Computed values

Ga2MgAs2O7 (R32, No. 155) was studied in MACE-MPA-0 (machine-learned potential), where its formation energy equals -1.80 eV atom⁻¹. SnVHf (I4/mmm, No. 139) was studied in DFT-r2SCAN, where its formation energy equals -0.23 eV atom⁻¹. RbZnP (P4/nmm) was studied in rSCAN (remark: doubtful: it includes the strain energy of another functional's geometry), where its formation energy equals -0.48 eV atom⁻¹. Within DFT-PBEsol, Ga3B2NP4 (R3m, No. 160) is found to have a formation energy of -0.19 eV atom⁻¹. Within BEEF-vdW, RbHI2 (I4/mcm, No. 140) is found to have a formation energy of -0.91 eV atom⁻¹. Within DFT (LDA), Sn4S3Se3Te2 (P3m1, No. 156) (remark: doubtful: it includes the strain energy of another functional's geometry) is found to have a formation energy of -0.26 eV atom⁻¹. Within optB88-vdW, InMg2SbN4 (Pmn2_1, No. 31) (remark: doubtful: it includes the strain energy of another functional's geometry) is found to have a formation energy of -0.46 eV atom⁻¹. ZnPdPtSc (I-4m2, No. 119) was studied in DFT-r2SCAN, where its formation energy equals -0.95 eV atom⁻¹. Within MACE-MPA-0 (machine-learned potential), IrCu2 (Immm) is found to have a formation energy of 0.18 eV atom⁻¹. In experiments on CuAu (P4/mmm), the formation enthalpy is -18 kJ/mol, or -0.0932 eV per atom (at 320 K, by liquid tin solution calorimetry). CuAu (P-6m2, No. 187) was studied in PET-OMAD-S (machine-learned potential), where its formation energy equals 0.02 eV atom⁻¹. Within DFT-HSE06, AlIn4N4Sb (R3m, No. 160) (remark: doubtful: it includes the strain energy of another functional's geometry) is found to have a formation energy of -0.10 eV atom⁻¹. MoVSi2 (Pmm2, No. 25) was studied in DFT-PBEsol, where its formation energy equals -0.35 eV atom⁻¹. Within TPSS, Zn2CdBeS4 (R3m, No. 160) (remark: doubtful: it includes the strain energy of another functional's geometry) is found to have a formation energy of -0.74 eV atom⁻¹. Within DFT-PBEsol, TaAl2 (P4/nmm) is found to have a formation energy of 0.30 eV atom⁻¹. BaCaW2S8 (I-4) was studied in AM05 (remark: doubtful: it includes the strain energy of another functional's geometry), where its formation energy equals -0.83 eV atom⁻¹. InNbO4 (F-43m) was studied in MACE-MPA-0 (machine-learned potential), where its formation energy equals -2.16 eV atom⁻¹. ZnTiN2 (P3m1) was studied in DFT-PBEsol, where its formation energy equals -0.95 eV atom⁻¹. Al3In4N7 (R3m, No. 160) was studied in DFT-HSE06 (remark: doubtful: two programs disagree under PBEsol), where its formation energy equals -0.46 eV atom⁻¹. When PtCu3 (Pm-3m) is measured, the formation enthalpy is -43.19 kJ/mol (powder, direct synthesis calorimetry). Within OFR2, Cu3Au-type PtCu3 is found to have a formation energy of -0.14 eV atom⁻¹. BaZrN2 (P4/nmm) was studied in DFT-r2SCAN, where its formation energy equals -1.54 eV atom⁻¹. GaZn2AuLa (I4mm, No. 107) was studied in DFT-r2SCAN, where its formation energy equals -0.61 eV atom⁻¹. NbTa3Hf2C4 (C2, No. 5) was studied in PET-OMAD-S (machine-learned potential), where its formation energy equals -0.76 eV atom⁻¹. Within DFT-PBEsol, FeRe3B4 (Pm, No. 6) is found to have a formation energy of -0.24 eV atom⁻¹. Within MACE-MPA-0 (machine-learned potential), OsThH6 (R-3m, No. 166) is found to have a formation energy of -0.46 eV atom⁻¹. YZrC2 (P4/mmm) was studied in OFR2, where its formation energy equals -0.58 eV atom⁻¹. AgSiAs (R3m, No. 160) was studied in RPA@r2SCAN, where its formation energy equals 0.09 eV atom⁻¹. Al2MnY (Cmcm, No. 63) was studied in optB86b-vdW (remark: doubtful: it includes the strain energy of another functional's geometry), where its formation energy equals -0.32 eV atom⁻¹. IrV (I4_1/amd, No. 141) was studied in DFT-r2SCAN, where its formation energy equals -0.50 eV atom⁻¹. Within r2SCAN+rVV10, Ru2CuAl3 (Cmmm) is found to have a formation energy of -0.66 eV atom⁻¹. Hg2GePbBi4 (I-4, No. 82) was studied in DFT-PBEsol, where its formation energy equals 0.20 eV atom⁻¹. zircon-type VYO4 was studied in r2SCAN+D3(BJ), where its formation energy equals -3.31 eV atom⁻¹. Ba3OSe2 (P-3m1) was studied in DFT-r2SCAN, where its formation energy equals -2.41 eV atom⁻¹.